Simulation summary

Q: What does r2SCAN meta-GGA give for MoTiNb₂N₄ [P3̄m1] (1/1 SL)?
A: The density of states N(E) averaged over approximately EF ± 0.4 eV is 0.472 states/eV per atom.

Q: What does r2SCAN meta-GGA give for SnSb [P6/mmm] (2/2 SL)?
A: The atomic volume is 28 Å³/atom.
As measured, SnSb (Fm-3m) has a volume of 28.79 Å³/atom (diffraction).

Q: What does DFT (PBE) give for ZrSc₂As₂S₂ [Pmmm]?
A: The atomic volume is 21 Å³/atom.

Q: What does DFT (PBEsol) give for wurtzite GaAs?
A: The a-axis lattice constant is 3.989 Å, the c-axis length is 6.577 Å, the crystallographic density Dx is 5.299 g/cm3, the average nearest-neighbour interatomic distance is 2.448 Å and the mean separation ⟨d⟩ between gallium and its 4 closest neighbors is 2.451 Å.
In experiments on GaAs (P63mc), a = 3.989, c = 6.564 Å (powder). In experiments on GaAs (zincblende, F-43m), the density is 5.32 g/cm³ (300 K).

Task: estimate the SCAN result for HfNbCN [R3m] (2 + 2 superlattice).
Answer: density of states N(E) averaged over approximately EF ± 0.4 eV 0.305 states/eV per atom

Q: What does HSE06@PBE give for a nanosheet of Bi₂Te₂S (parallel-stacked bilayer, Te on top of S)?
A: The E_vac − E_CBM is 4.4 eV.

Q: What does LDA+U give for a sheet of CoCl2 (two layers, parallel, Cl over Co)?
A: The net magnetization is 1.0 μ_B/atom.

Task: estimate the AM05 result for AlSbO4 [P63mc] (remark: doubtful: it includes the strain energy of another functional's geometry).
Answer: ΔHf -1.7 eV/atom

Q: What does SevenNet-l3i5 (machine-learned potential) give for BaSrTiSnO6 [P4/mmm] (2 + 2 superlattice)?
A: The K0 is 151 GPa.

Task: estimate the PET-OMAD-S+D3(BJ) (machine-learned potential) result for In4AlGaN6 [Pm] (1 + 1 superlattice).
Answer: atomic volume 14 Å³/atom

Task: estimate the PBEsol+SOC result for SnTaC₂ [P3m1] (2/2 SL).
Answer: calculated energy band gap 0.0 eV

Task: estimate the DFT (PBE) result for CdHg2Zn3S6 [Cm].
Answer: electron band mass 0.09 m₀

Task: estimate the PBE+D3 result for ordered Al₀.₅Ga₀.₅As [P3m1] (1/1 SL).
Answer: electron band mass 0.08 m₀

Q: What does DFT (PBE) give for ordered MgTe₀.₅Se₀.₅ [P4/mmm] (1/1 SL)?
A: The ΔHf is -1.0 eV/atom.

Q: What does PET-OMat-S (machine-learned potential) give for ordered CdS₀.₅Te₀.₅ [P3m1]?
A: The ΔHf is -0.5 eV/atom.

Task: estimate the r2SCAN meta-GGA result for LaGe₂ [P6/mmm].
Answer: ΔHf -0.7 eV/atom

Task: estimate the DFT-LDA result for a sheet of CdCl2 (two layers, turned 180°, Cl over Cl).
Answer: VBM depth below vacuum 8.0 eV

Task: estimate the BLYP result for a nanosheet of InS (bilayer, one layer rotated by 180°, S at the hollow site).
Answer: calculated energy band gap 1.3 eV

Task: estimate the DFT (PBE) result for ordered PdSn₀.₅Ge₀.₅ [Pmn2₁].
Answer: density of states N(E) averaged over approximately EF ± 0.4 eV 0.278 states/eV per atom

Task: estimate the DFT-LDA result for a nanosheet of MoTe₂ (bilayer, 0° twist, Te atop Te).
Answer: E_vac − E_CBM 4.0 eV

Task: estimate the HSE06 hybrid DFT result for a sheet of InGaSe2 (two layers, turned 180°, Se over In).
Answer: calculated energy band gap 1.8 eV

Q: What does DFT (PBEsol) give for Sn₂PdNiCu₂Ag₂ [Pm] (3/3 SL)?
A: The ΔHf is -0.1 eV/atom.

Task: estimate the r2SCAN meta-GGA result for ordered LaPtSi₀.₅Ge₀.₅ [Imm2] (1/1 SL).
Answer: mean separation ⟨d⟩ between silicon and its 3 closest neighbors 2.403 Å

Task: estimate the PET-OMAD-S (machine-learned potential) result for Au.
Answer: atomic volume 17 Å³/atom
Experimentally, it has a volume of 16.96 Å³/atom (diffraction).

Q: What does SevenNet-0 (machine-learned potential) give for CoRhRuTi [Pmmm]?
A: The atomic volume is 13 Å³/atom.

Q: What does AM05 give for HfSeTe [C2/m]?
A: The density of states N(E) averaged over approximately EF ± 0.4 eV is 0.199 states/eV per atom.

Task: estimate the DFT (PBE) result for ordered Cd₀.₅Hg₀.₅O [P4/nmm] (4/4 SL) (remark: doubtful).
Answer: density of states N(E) averaged over approximately EF ± 0.4 eV 0.116 states/eV per atom

Task: estimate the DFT-LDA result for Y₂AgRbF₈ [P2₁/m] (2/2 SL).
Answer: electron band mass 0.76 m₀

Q: What does HSE06@PBE give for a sheet of GeSe?
A: The calculated direct band gap is 3.202 eV.

Q: What does PET-MAD-S 1.6 (machine-learned potential) give for ordered Ga₀.₅Al₀.₅Sb [Cm]?
A: The atomic volume is 29 Å³/atom.

Task: estimate the PBE+D3(BJ) result for a nanosheet of InAuSe₂ (2L, θ = 180°, Au atop In) (remark: doubtful).
Answer: E_vac − EF 4.4 eV

Task: estimate the LAK result for NiPtFe₂ [P4/mmm] (remark: doubtful: it includes the strain energy of another functional's geometry).
Answer: ΔHf -0.2 eV/atom